Computed values

formula; space group; system; method; computed band gap Eg [eV]; experiment
iron monoboride; No. 63; +4.5% shear deformation between [100] and [001]; rVV10+SOC; 0.00; unstrained FeB (Pnma): band gap 0 eV (a metal, no gap)
α-silver gallium oxide; -; [1-100] axis strained by +3%, remaining dimensions unchanged; PBEsol; 0.56; unstrained AgGaO2 (3-layer polytype, R-3m): band gap 2.5 eV (powder, diffuse reflectance)
Cu2Te2Se; No. 12; lattice parameters set to Ag2Te2Se values; r²SCAN; 0.00; -
BeHg2ZnTe4; No. 25; -; HSE06; 1.21; -
SnHfO3; No. 11; lattice parameters set to PbHfO3 values; HSE06; 2.74; -
Ba2NiPdO6; P-3m1; -; PBEsol+U; 1.25; -
Ga2AlB2N5; Imm2; -; MS-PBEl; 3.25; -
CuAuAgIn2; No. 156; -; HISS; 0.00; -
GaAlSSe2; No. 9; (001) in-plane biaxial strain of -4.5%, no out-of-plane cell relaxation; HSE06; 3.19; -
CsTlCu2Br3Cl; No. 1; (001) in-plane biaxial strain of +2.4%, no out-of-plane cell relaxation; DD-RSH-CAM+SOC; 5.24; -
TiNb2Mo5; I4/mmm; -; HSE06; 0.00; -
6H-SiC; P63mc; -; MGGAC; 2.77; band gap 3.0 eV (6H, indirect)